DFT results

Task: estimate the r2SCAN result for the point defect V_O⁰ in BaFeO3 in R3m (oxygen chemical potential at its upper limit).
Answer: formation energy 1.75 eV

Task: estimate the r2SCAN result for Ca2Pd3Ga in R-3m.
Answer: net magnetic moment 0.00 μB per atom

Q: What does HSE06 give for ZnSb2O6 in P-31m?
A: The calculated least direct gap is 3.60 eV.
Experiment gives ZnSb2O6 (P42/mnm) an optical gap of 3.38 eV (the weak onset of a forbidden direct transition, at an unstated temperature, from a Tauc plot, on a single crystal).

Task: estimate the r2SCAN result for NaBiO3 in R3c (species: O2).
Answer: energy to give off O2 0.46 eV per molecule and mass that the first step gives off as O2 2.9 %

Task: estimate the r2SCAN result for NdBO3 in P2_1/m.
Answer: volume 12.2 Å³ per atom
As measured, NdBO3 (P-1) has a volume of 12.10 Å³/atom (293 K, diffraction).

Task: estimate the r2SCAN result for VRhAs in P-62m.
Answer: density 8.60 g/cm³, energy above competing phases 32 meV/atom, cohesive energy 4.91 eV/atom and states at Fermi level 0.15 per eV per atom

Q: What does r2SCAN give for the (111) surface of Hf2ReOs in Fm-3m?
A: The surface energy is 3.16 J/m².

Task: estimate the r2SCAN result for Gd2Mo3O12 in Pba2.
Answer: volume 17.1 Å³ per atom
Experimentally, it has a volume of 17.03 Å³/atom (diffraction).

Task: estimate the r2SCAN+rVV10 result for Sc3AlH in Pm-3m.
Answer: volume 17.3 Å³ per atom

Q: What does r2SCAN give for Li3CaMnN3 in R-3?
A: The largest atomic moment is 1.62 μB, the magnetisation is 0.00 T and the lead of parallel spins over the best other order is -93 meV per magnetic atom.

Q: What does r2SCAN give for BaCO3 in R-3c?
A: The density is 3.84 g/cm³, the energy above competing phases is 75 meV/atom and the cohesive energy is 6.01 eV/atom.
Experimentally, BaCO3 (Pnma) has a density of 4.3 g/cm³ (288 K).

Q: What does a learned potential, on a structure that the potential relaxed and DFT didn't give for Pt4PbP6 in R-3?
A: The volume by a learned potential, on a structure that it relaxed and DFT didn't is 16.86 Å³ per atom, the formation energy by a learned potential, on a structure that it relaxed and DFT didn't is -0.604 eV per atom and the energy above rivals by a learned potential, on a structure that it relaxed and DFT didn't is 54 meV per atom.

Task: estimate the r2SCAN result for Mg2ThN2 in P-3m1.
Answer: formation energy -0.90 eV per atom

Task: estimate the VASP (PBEsol, Makov-Payne) result for fourfold-coordinated N adjacent to Nb and Si in HfO2 at Δμ(O) = −3 eV.
Answer: depth of the first electron 0.570 eV, optical depth of the first electron 1.25 eV, correlation energy U 0.346 eV and binding energy 0.926 eV

Task: estimate the r2SCAN result for KNaLaTaO5 in P4/nmm.
Answer: density 5.51 g/cm³, energy above competing phases -22 meV/atom and cohesive energy 6.11 eV/atom

Task: estimate the r2SCAN+rVV10 result for GeAs in I4mm.
Answer: volume 20.1 Å³ per atom